DFT results

We ran HSE06 on a neutral As vacancy (VAs) in Zr₂NaAsTe₂ (R-3m) (supercell of 24 atoms) and found that its DOS near EF (about ±0.4 eV) is 0.315 states/eV per atom.
When AlB2-type MnB2 (P6/mmm) is calculated with HSEsol, the DOS near EF (about ±0.4 eV) is 0.070 states/eV per atom and the maximum local spin moment is 3.486 μ_B. When it is measured, the ordered moment is 2.6 μB (powder, for Mn, neutron diffraction).
When an As substitutional on P (AsP) (8-fold site) in Rh₄ScLa₂P₃ (P-4m2) (1 out of 12) is calculated with HSEsol, the DOS near EF (about ±0.4 eV) is 0.357 states/eV per atom.
We ran r²SCAN+SOC on MoWTa₂Se₈ (P3m1) and found that its DOS near EF (about ±0.4 eV) is 0.326 states/eV per atom.
We ran PBEsol on neutral interstitial Al (Alᵢ) in Al₈Cu₄La (Immm) (supercell of 26 atoms) and found that its DOS near EF (about ±0.4 eV) is 0.360 states/eV per atom.
We ran vdW-DF-cx on Zr8ZnCd3O2 (P1) and found that its DOS near EF (about ±0.4 eV) is 0.824 states/eV per atom.
We ran PBEsol on a W substitutional on Nb (WNb) in NbZr₂Si₂ (P4/mbm) (1 out of 6) and found that its DOS near EF (about ±0.4 eV) is 0.450 states/eV per atom.
When neutral interstitial As (Asᵢ) in Bi₄As₃ (R-3m) (supercell of 28 atoms) is calculated with GAM, the DOS near EF (about ±0.4 eV) is 0.510 states/eV per atom.